Simulation summary

Sc3Mo4 [I4/mmm], (100) surface, 4.8 Å film by MACE-MPA-0 (machine-learned potential) -> surface energy 2.0 J/m²
Rb2OsO4 [I-42m], (101) surface, 5.1 Å film by DFT-HSE06 -> ionization potential 4.3 eV
MoTe2 [P-6m2], freestanding sheet, 2 ML by DFT-HSE06 (remark: doubtful) -> hole mass (harmonic mean over directions) 0.555 m_e
V4GaSiN2 [P-6m2], In substituting for V (site 1 of 2), 1 in 16 by DFT-r2SCAN -> density of states within about 0.4 eV of the Fermi level 0.699 states/eV per atom
rock-salt SrS [Fm-3m] by PBEsol+D3(BJ) -> volume 26 Å³ per atom [experiment: volume = 27.14 Å³/atom (diffraction)]
AgMgSr6, (100)-oriented film, ~9 Å thick ({110} of the parent tetragonal lattice), outermost Mg replaced by In by BEEF-vdW -> work function 2.9 eV
ordered Sn1.5Ge2.5C [Imm2], Sb_Ge (next to 2 Ge and 2 Sn), 1 out of 25 by DFT-r2SCAN -> density of states within about 0.4 eV of the Fermi level 0.179 states/eV per atom
La2LuO6Y [P21/c], Eu_La, 1 out of 8 by DFT-PBEsol -> lattice constant a 5.796 Å, lattice constant b 6.002 Å, lattice constant c 10.18 Å, mean distance from the doped site to its 6 nearest neighbours 2.448 Å, change in volume per atom -0.551 %
ordered InP0.25As0.25Sb0.5 [P-4m2], neutral In_Sb, supercell size: 32 atoms by DFT-HSE06 -> calculated gap between filled and empty levels 0.000 eV
LaScGa2 [P4/mmm], neutral Sc vacancy, 32-atom cell, from the pure elements by DFT-HSE06 (remark: doubtful: it includes the strain energy of another functional's geometry) -> formation energy 1.9 eV
BaSiZn [P63/mmc], (11-20) slab, film thickness 6.4 Å by DFT-HSE06 (remark: doubtful) -> calculated smallest direct gap 0.406 eV
CuMoO4-III [P-1] by DFT-PBEsol (remark: not the ground state; doubtful: the moment doesn't fit the electron count, so bands are partly filled on this k-mesh) -> density of states within about 0.4 eV of the Fermi level 0.230 states/eV per atom, spin polarisation near the Fermi level -15.02 %, largest spin moment on one atom 0.535 μB
O8SnZn6 [Fm-3m] by DFT-HSE06 -> density 6.561 g/cm³, mean distance to the nearest neighbour 2.107 Å, lattice constant a 8.648 Å, mean distance from Zn to its 6 nearest neighbours 2.164 Å
Ga8TeSe3S4 [Pm], neutral Te-on-Se antisite (site 2 of 3), 32-atom cell, from the pure elements by HSE06+D3(BJ) (remark: doubtful: it includes the strain energy of another functional's geometry) -> formation energy 0.7 eV
GeInPd4Pt [P4/mmm], Co_Pt, 1 out of 4 by DFT-r2SCAN -> net spin moment of the cell 2.059 μB, largest spin moment on one atom 2.032 μB
Ba2PdSr3 [Immm], (100) slab, film thickness 8.8 Å by DFT-PBEsol -> density of states within about 0.2 eV of the Fermi level 1.101 states/eV per atom
MoBr3 [Pmmn], neutral Mo vacancy, 32-atom cell by rVV10 -> calculated widest gap near the Fermi level 0.388 eV, calculated gap between filled and empty levels 0.059 eV
AlC2RuZr4 [P-6m2], (11-20) slab, film thickness 4.9 Å by r2SCAN+SOC -> density of states within about 0.2 eV of the Fermi level 0.807 states/eV per atom
Pt3Rh [I4/mmm], Au_Rh, 1 out of 8 by mBEEF (remark: doubtful: it includes the strain energy of another functional's geometry) -> substitution energy 0.6 eV
Mg3La4Y [P4/mmm], (110) surface, 13.6 Å film by DFT-HSE06 -> calculated band gap 0.0 eV
MgLa2ZrO6 [P21/c], (010) surface, 5.8 Å film by TM -> ionization potential 5.1 eV
ordered Ba3.5Sr0.5PdAu3 [Fmm2] by MACE-MPA-0 (machine-learned potential) -> volume 34 Å³ per atom
Hf2ZrVSe8 [P2/m], Nb substituting for Hf (site 1 of 2), 1 in 4 by HSE06+D3(BJ) -> net spin moment of the cell 3.005 μB, largest spin moment on one atom 1.785 μB
Zn7S4Se3 [Cm], Cd substituting for Zn (site 4 of 7), 1 in 14 by DFT-HSE06 -> calculated widest gap near the Fermi level 2.540 eV, calculated gap between filled and empty levels 2.540 eV